## FeIr3Ni2 (Cmmm)
SevenNet-0 (machine-learned potential) results
E_f: 0.0 eV/atom

## HfFe2Al (Fm-3m), -2% uniaxial strain along [110]
SevenNet-0 (machine-learned potential) results
cell volume per atom: 14 Å³/atom

## BiCu2LaO2Te2 (Cmm2), Cmm2 ordering
SOGGA results
remark: doubtful: it includes the strain energy of another functional's geometry
E_f: -1.2 eV/atom

## Pb2LaNbO6 (C2/m)
HSE06 results
computed smallest direct gap: 3.188 eV

## PbHg3Te4 (I-42m)
HSE06 results
remark: doubtful
electron band mass: 0.20 mₑ

## CaCo5 (P6/mmm)
SCAN results
DOS within ~0.2 eV of E_F: 0.790 states/eV per atom
spin polarisation near the Fermi level: -72.98 %
highest spin magnetic moment among all atomic sites: 1.864 μB

## La2STeH2 (P-3m1), +2% uniaxial strain along [1-100]
HSE06 results
⟨ε_⊥⟩: -0.441 %

## CoN2V3 (P6_3/mmc), at the lattice parameters of V3ZnN2
r²SCAN results
remark: doubtful
DOS within ~0.4 eV of E_F: 0.770 states/eV per atom
spin polarisation near the Fermi level: -5.93 %
highest spin magnetic moment among all atomic sites: 1.856 μB

## Cu3Se2 (R32)
PET-OMAD-S (machine-learned potential) results
cell volume per atom: 16 Å³/atom
observed: Cu3Se2 (P-421m): volume 17.56 Å³/atom (diffraction)

## simple cubic barium bismuthate, at p = 4 GPa
r²SCAN results
cell length a: 4.330 angstrom
crystal density: 8.065 g cm⁻³
average distance from each atom to its closest neighbor: 2.344 angstrom
smallest first-neighbour distance of oxygen: 2.165 angstrom
largest O–ligand distance in the first coordination shell: 2.165 angstrom
volumetric change: -3.019 %
observed: BaBiO3 (orthorhombic) at ambient pressure: density 7.88 g/cm³

## Fe4Ga2Ni (R-3m)
MS-B86bl results
remark: doubtful: it includes the strain energy of another functional's geometry
E_f: -0.2 eV/atom

## N3Nb2V (Cm), +2.4% [100] uniaxial strain
optB86b-vdW results
DOS within ~0.4 eV of E_F: 0.296 states/eV per atom

## Sb4Te7Zn (P-3m1)
HSE06 results
remark: doubtful: it includes the strain energy of another functional's geometry
E_f: -0.2 eV/atom

## Nb2S2Se8Sn3 (P3m1)
r2SCAN+rVV10 results
cell length a: 3.677 angstrom
cell length c: 30.88 angstrom
crystal density: 5.685 g cm⁻³
average distance from each atom to its closest neighbor: 2.633 angstrom

## ordered Mg0.5Hg0.25Zn0.25Te (Cm)
vdW-DF-cx results
E_f: -0.5 eV/atom

## Ba2CaO6U (Fm-3m)
HSE06 results
cell volume per atom: 16 Å³/atom

## Cs4IrS4 (C2/m)
r2SCAN+D3(BJ) results
remark: not the ground state
net spin moment: 0.3 μ_B/atom

## Cd5Se2Te5Zn2 (R3m)
HSE06 results
computed smallest direct gap: 1.066 eV

## NScTi2 (R-3m)
r²SCAN results
compression modulus: 124 GPa

## IrMnO4 (C2/m)
rVV10 results
cell volume per atom: 11 Å³/atom

## Ge4NiPt3Zr4 (Pm), +3% [010] uniaxial strain
r²SCAN results
cell volume per atom: 17 Å³/atom

## HfNb2Ta6 (P-3m1)
SCAN+rVV10 results
DOS within ~0.2 eV of E_F: 1.260 states/eV per atom

## Mg3O6Sc2 (R3m)
PBEsol results
electron band mass: 0.79 mₑ

## CoNi3Cu4 (P4mm)
MACE-MPA-0 (machine-learned potential) results
min. optical phonon freq. at Γ (imag. as negative): 128.9 cm^-1

## Cd3ZnSTe3 (R3m)
r²SCAN results
computed E_gap: 0.7 eV

## silica (Cc), under biaxial strain of +1.5% in the (001) plane
non-SCC DFTB (tight binding) results
cell volume per atom: 15 Å³/atom
observed: unstrained SiO2 (Cc): volume 14.74 Å³/atom (diffraction)

## As2Rb2SSc2 (I4/mmm)
PET-MAD-S 1.6 (machine-learned potential) results
elastic stiffness c44: 9.46 GPa
ν (Hill average): 0.216
longitudinal sound velocity v_l (polycrystalline): 3.975 km s⁻¹
polycrystalline shear wave velocity: 2.393 km s⁻¹
Debye temperature from elastic constants: 255.6 K

## AuCuP2Sr2 (P-6m2)
LDA results
DOS within ~0.2 eV of E_F: 0.162 states/eV per atom

## Co2FePb (Fm-3m)
r2SCAN+SOC results
net spin moment: 1.5 μ_B/atom

## Hf7O16Zn2 (R-3)
SevenNet-0 (machine-learned potential) results
E_f: -3.1 eV/atom

## Co3Cr (Pm-3m)
PET-OMat-S (machine-learned potential) results
cell volume per atom: 11 Å³/atom

## F4Tl2Zn (I4/mmm)
PET-MAD-S 1.6 (machine-learned potential) results
cell volume per atom: 17 Å³/atom